Calculated properties

compound  symmetry  system  measured  functional  average volume per atom [Å³/atom]
trigonal In2GaAl3N6  P31m  P31m configuration, 33% heteroatomic pairs  -  PBE  13
orthorhombic W2MoO9  Cmmm  under an applied pressure of 5 GPa  -  PBE  15
zinc blende InP  F-43m  -  volume 25.03 Å³/atom (diffraction)  PBEsol+D3(BJ)  25
rhombohedral NiPSe3  R3  biaxially strained by -1.5% in the (0001) plane  -  rev-vdW-DF2  21
CdHgSSe  Pmm2  -  -  vdW-DF-cx  27
hexagonal Sc2Ga  P6_3/mmc  -  -  r²SCAN  20
B1 PbSe  -  -  volume 28.67 Å³/atom (298 K, diffraction)  r²SCAN  29
cubic K2RbBiCl6  Fm-3m  -  -  LAK  38
simple cubic Sn  -  -  Sn (I41/amd): volume 27.05 Å³/atom (diffraction)  MACE-MPA-0 (machine-learned potential)  29
tetragonal HgBa2CuO4  P4/mmm  under uniaxial strain of +1% in the [100] direction  -  PBEsol  18
trigonal Zn3SeTe2  P3m1  -  -  PBE  27
TiSi2NbC4  P3m1  -  -  PET-OMAD-S (machine-learned potential)  12